DFT results

| crystal | space group | case | lab value | functional | remark | result |
|---|---|---|---|---|---|---|
| Cs2PdC2 | P-3m1 | - | - | PET-OMAD-S (machine-learned potential) | - | modulus of rigidity (Hill average) 11.68 GPa; Young's modulus (Voigt–Reuss–Hill average) 31.23 GPa; C11 31.58 GPa; C12 18.28 GPa; C13 10.66 GPa; C33 217.3 GPa |
| SiGe | P-6m2 | -3.6% biaxial strain in the (10-10) plane | - | GFN1-xTB (tight binding) | - | strain energy 28.66 meV per atom; average in-plane normal stress (+ tensile, − compressive) -5.512 GPa |
| orthorhombic WMoSi4 | Cmmm | - | - | r²SCAN | - | cell volume per atom 13.4 Å³/atom |
| hexagonal La2O2S | - | under 4 GPa | - | GGA-PBEsol | without LO-TO splitting | highest-frequency Γ mode without LO–TO splitting 414 cm⁻¹ |
| tetragonal BaO2 | I4/mmm | +2.4% biaxial strain in the (001) plane | - | r²SCAN | - | lowest optical phonon frequency at Γ (imaginary shown as negative) 130.3 cm⁻¹ |
| Na8S3O | Pm-3m | - | - | GGA-PBE | - | static relative permittivity 8.7 |
| TiN | - | under 10 GPa | TiN (Fm-3m) at ambient pressure: volume 9.51 Å³/atom (diffraction) | GGA-PBE | - | cell volume per atom 9.3 Å³/atom |
| trigonal YAlN2 | P3m1 | - | - | HSE06@PBE | - | calculated bandgap energy 2.90 eV |
| rhombohedral SnB3 | R-3m | - | - | GGA-PBEsol | - | calculated bandgap energy 0.00 eV |
| zinc-blende BeS | F-43m | +1.5% strain applied along the [111] axis | - | PET-OMAD-S (machine-learned potential) | - | cell volume per atom 14.3 Å³/atom |
| cubic B4AsN3 | P-43m | - | - | PET-OMAD-S (machine-learned potential) | - | speed of sound (longitudinal, polycrystalline) 11.17 km/s; vt (polycrystal) 6.910 km/s; elastic-constant Debye temperature TD 1149 K |
| Ga3Ni2 | P-3m1 | - | volume 13.89 Å³/atom (diffraction) | SevenNet-l3i5 (machine-learned potential) | - | cell volume per atom 14.1 Å³/atom |